DFT results

HfSiN2O (#8)
functional: SevenNet-0 (machine-learned potential)
shear modulus (Hill average): 58.72 GPa
Young's modulus (Hill average): 148.6 GPa
Poisson's ratio (Hill average): 0.265
longitudinal speed of sound in a polycrystal: 5.623 km/s
transverse speed of sound in a polycrystal: 3.179 km/s
elastic Debye temperature: 433.4 K

zinc silicate (#122), (001) plane strained biaxially by -0.75%
functional: rigid-ion Morse (force field)
energy relative to the unstrained cell: 0.388 meV/atom
mean in-plane stress, positive in tension: -0.703 GPa

Ni9Al3C (#123)
functional: PET-OMat-S (machine-learned potential)
volume: 11.0 Å³/atom

β-Si3N4 (P63/m), -1% uniaxial strain along [1-100]
functional: r²SCAN
volume: 10.3 Å³/atom
experiment: unstrained Si3N4 (P63/m): volume 10.39 Å³/atom (200 K, diffraction)

SnGeO4 (#13), +2% biaxial strain in (001), no Poisson relaxation
functional: rigid-ion Morse (force field)
energy relative to the unstrained cell: 13.64 meV/atom
mean in-plane stress, positive in tension: 9.817 GPa

Cu2ZnSnO4 (P-3m1), -0.5% biaxial strain in the (0001) plane
functional: SevenNet-0 (machine-learned potential)
energy relative to the unstrained cell: 0.263 meV/atom
mean in-plane stress, positive in tension: -0.616 GPa

Ag3Bi3AuSb (#25)
functional: rev-vdW-DF2
density of states within about 0.2 eV of the Fermi level: 0.355 states/eV per atom

Ga2AlB3N6 (#174)
functional: HSEsol
theoretical band gap: 3.79 eV

CdHgS2 (P-4m2)
functional: CHGNet 0.3.0+D3(BJ) (machine-learned potential)
volume: 25.6 Å³/atom

wurtzite magnesium telluride, starting from the wurtzite structure
functional: PBEsol
theoretical band gap: 2.39 eV
experiment: band gap 3.49 eV (β, wurtzite, direct)

GeBi2Se2Te2, sheet
functional: rev-vdW-DF2
formation energy: -0.19 eV/atom

sulfur (#12)
functional: r²SCAN
theoretical band gap: 0.00 eV
experiment: S (native sulfur, Fddd): band gap 2.6 eV (approximate)

InGaP2 (#156), (0001) plane strained biaxially by -0.8%
functional: PBE+D3
volume: 23.0 Å³/atom

WSSe (P-3m1)
functional: r²SCAN
theoretical band gap: 0.84 eV
experiment: WSSe (P3m1): optical gap 1.9 eV (film, 1 layer, 0 K, photoluminescence)

Sr2TiSnO6 (#25)
functional: rigid-ion Morse (force field)
remark: doubtful
volume: 12.8 Å³/atom

2H-silicon carbide, (0001) plane strained biaxially by +0.5%
functional: LDA
energy relative to the unstrained cell: 0.982 meV/atom
mean in-plane stress, positive in tension: 3.066 GPa

RuCo2Ni (#25)
functional: PBE
density: 9.868 g/cm³
mean distance to the nearest neighbour: 2.526 Å
lattice constant a: 2.544 Å
lattice constant b: 4.115 Å
lattice constant c: 4.463 Å
mean distance from the Ru site to its 12 nearest neighbours: 2.551 Å

fluorite-type Al2Cu, (001) plane strained biaxially by -1%
functional: r²SCAN
density: 4.192 g/cm³
mean distance to the nearest neighbour: 2.473 Å
shortest distance from Al to its first shell of neighbours: 2.473 Å
longest distance from Al to its first shell of neighbours: 2.473 Å
strain normal to the (001) plane: 0.883 %
experiment: unstrained Al2Cu (θ, I4/mcm): density 4.36 g/cm³

MgVAsO6 (#8)
functional: PBEsol
remark: doubtful
hole mass (harmonic mean over directions): 5.297 m_e

sodium metasilicate (#36)
functional: PBEsol
volume: 12.9 Å³/atom
experiment: volume 12.58 Å³/atom (diffraction)

CuCoS2 (#166)
functional: PBEsol
volume: 13.1 Å³/atom

cubic antiperovskite Na3OI, (001) plane strained biaxially by +1.2%
functional: SevenNet-0 (machine-learned potential)
energy relative to the unstrained cell: 1.221 meV/atom
mean in-plane stress, positive in tension: 0.750 GPa

B2AlN3 (#119)
functional: MACE-MPA-0 (machine-learned potential)
shear modulus (Hill average): 176.4 GPa
Young's modulus (Hill average): 438.3 GPa
elastic constant C11: 600.0 GPa
elastic constant C12: 54.71 GPa
elastic constant C13: 190.4 GPa
elastic constant C33: 480.2 GPa

LaCoAs (#194)
functional: PBE
magnetic moment: 0.00 μB/atom